First-principles data

Formula; Space group; Case; experimental value; Theory; Bulk modulus K [GPa]
cristobalite-type BPO4; I-4; +1% biaxial strain in the (001) plane; BPO4 (I-4): bulk modulus = 56 GPa (powder, high-pressure X-ray diffraction); PBEsol; 55
chalcopyrite AgGaSe2; I-42d; -; bulk modulus = 65 GPa (chalcopyrite); PBEsol; 61
GaBP2; P-4m2; +3% biaxial strain in the (001) plane; -; PBEsol; 100
ordered LiZnAs0.5P0.5; P-4m2; 1 + 1 superlattice; -; PET-MAD-S 1.6+D3(BJ) (machine-learned potential); 65